At the r²SCAN level, BiSnIn2Au (space group P3m1, no. 156) shows a unit cell dimension a of 4.535 Å, a lattice constant c of 7.675 Å, a density of 9.161 g/cm³, an average nearest-neighbor distance ⟨d_NN⟩ of 2.869 Å and a shortest interatomic distance of 2.784 Å. At the HSE06 level, Mg2GeSnN4 (space group I-4, no. 82) shows a unit cell dimension a of 6.704 Å, a unit-cell parameter b of 9.064 Å, a lattice constant c of 4.740 Å, a density of 4.826 g/cm³, an average nearest-neighbor distance ⟨d_NN⟩ of 1.948 Å and a mean separation ⟨d⟩ between tin and its 4 closest neighbors of 2.056 Å. According to r²SCAN, Ni2Co7 (space group P-31m, no. 162) has a unit cell dimension a of 4.276 Å and a lattice constant c of 6.067 Å. At the r²SCAN level, Al2Ga4PAs5 (space group P1, no. 1) shows a unit cell dimension a of 3.990 Å, a unit-cell parameter b of 6.902 Å and a lattice constant c of 10.54 Å. According to r²SCAN, Nb3Zr3C2N4 (space group P4mm, no. 99) has a unit cell dimension a of 3.192 Å and a lattice constant c of 13.65 Å. According to HSE06, phosphorus at the oxygen position (site 4 of 11) in Ca5Ge3O11 (space group P-1, no. 2) (sublattice concentration 1/22) has a unit cell dimension a of 7.003 Å, a unit-cell parameter b of 6.907 Å, a lattice constant c of 11.56 Å, an average nearest-neighbor distance at the doped site of 2.194 Å and an atomic volume change ΔΩ/Ω_0 of 3.365 %. At the PBEsol level, Ga4NiPd2Ca (space group R-3m, no. 166) shows a unit cell dimension a of 4.173 Å, a lattice constant c of 26.50 Å, a density of 7.359 g/cm³, an average nearest-neighbor distance ⟨d_NN⟩ of 2.595 Å and a shortest interatomic distance of 2.518 Å. At the HSE06 level, hexagonal VCsCl3 (remark: not the ground state) shows a unit cell dimension a of 7.360 Å, a lattice constant c of 6.263 Å, a density of 3.280 g/cm³, an average nearest-neighbor distance ⟨d_NN⟩ of 2.737 Å and a shortest interatomic distance of 2.501 Å. Measurements on it find a = 7.23, c = 6.03 Å (hexagonal, CsNiCl3 type). At the PBEsol level, Pd3CaSi2 (space group Imm2, no. 44) shows a unit cell dimension a of 7.149 Å, a unit-cell parameter b of 9.802 Å and a lattice constant c of 5.635 Å. According to PBEsol, La3GaSi (space group P21/m) has a unit cell dimension a of 6.875 Å, a unit-cell parameter b of 4.857 Å, a lattice constant c of 7.800 Å, a density of 6.560 g/cm³, an average nearest-neighbor distance ⟨d_NN⟩ of 2.917 Å and a cell angle beta (conventional cell) of 90.01 °. At the r²SCAN level, Fe substituting for Ir in TiIrCoAl (space group F-43m) (1 in 8) shows a unit cell dimension a of 5.965 Å, a mean dopant-site bond length (CN = 8) of 2.524 Å and an atomic volume change ΔΩ/Ω_0 of -1.299 %. According to r2SCAN+D3(BJ), I substituting for S (site 1 of 3) in Sn2S3Se (space group P3m1) (1 in 12) has a unit cell dimension a of 3.736 Å, a lattice constant c of 12.37 Å, a mean dopant-site bond length (CN = 3) of 3.013 Å and an atomic volume change ΔΩ/Ω_0 of 4.542 %. According to r²SCAN, VAg2AsO6 (space group P-1, no. 2) has a unit cell dimension a of 6.378 Å, a unit-cell parameter b of 6.425 Å and a lattice constant c of 7.100 Å. At the PBEsol level, NiMnSe3 (space group R-3, no. 148) shows a unit cell dimension a of 6.152 Å, a lattice constant c of 15.76 Å, a density of 6.761 g/cm³, an average nearest-neighbor distance ⟨d_NN⟩ of 2.391 Å and a shortest interatomic distance of 2.382 Å. At the HSE06 level, Ga3Sr3Si2SbO14 (space group P321, no. 150) shows a unit cell dimension a of 8.305 Å and a lattice constant c of 5.087 Å. At the HSE06 level, Ti3Ba4O10 (space group Fmm2, no. 42) shows a unit cell dimension a of 5.691 Å, a unit-cell parameter b of 29.03 Å and a lattice constant c of 5.719 Å. At the r²SCAN level, tungsten at the tantalum position in Ta2ScK3O9 (space group P-3m1, no. 164) (W doping level: 16.7%) shows a unit cell dimension a of 5.716 Å, a lattice constant c of 7.017 Å, a mean dopant-site bond length (CN = 6) of 1.929 Å and an atomic volume change ΔΩ/Ω_0 of -0.787 %. According to r²SCAN, Al substituting for Ga in WNi6Ga (space group P4/mmm) (1 in 4) has a unit cell dimension a of 3.569 Å, a lattice constant c of 7.111 Å, a mean dopant-site bond length (CN = 12) of 2.521 Å and an atomic volume change ΔΩ/Ω_0 of -0.090 %. According to r²SCAN, Ga4AlAs2Sb3 (space group Cm) has a unit cell dimension a of 13.94 Å, a unit-cell parameter b of 4.212 Å and a lattice constant c of 10.32 Å. According to r²SCAN, antimony at the tellurium position (site 2 of 2) in Ga2Ag2SeTe3 (space group C2, no. 5) (sublattice concentration 1/12) has a unit cell dimension a of 13.30 Å, a unit-cell parameter b of 6.304 Å, a lattice constant c of 6.244 Å, a mean dopant-site bond length (CN = 4) of 2.679 Å and an atomic volume change ΔΩ/Ω_0 of -0.106 %. According to PBEsol, Sn3Ge3Si (space group P1) has a unit cell dimension a of 4.242 Å, a unit-cell parameter b of 4.243 Å and a lattice constant c of 24.59 Å. According to HSE06, Sb substituting for Bi in Bi2O2Se (space group I4/mmm) (1 in 18) has a unit cell dimension a of 3.873 Å, a lattice constant c of 12.35 Å, a mean dopant-site bond length (CN = 4) of 2.101 Å and an atomic volume change ΔΩ/Ω_0 of 0.663 %. According to r²SCAN, HfPo (space group Fm-3m, no. 225) has a unit cell dimension a of 6.006 Å, a density of 11.88 g/cm³, an average nearest-neighbor distance ⟨d_NN⟩ of 3.003 Å and a shortest interatomic distance of 3.003 Å. According to r²SCAN, VTaO5 (space group Pnma, no. 62) has a unit cell dimension a of 11.89 Å, a unit-cell parameter b of 5.550 Å and a lattice constant c of 6.974 Å. When it is measured, a = 11.86, b = 5.516, c = 6.928 Å (diffraction, on the paper's own axes).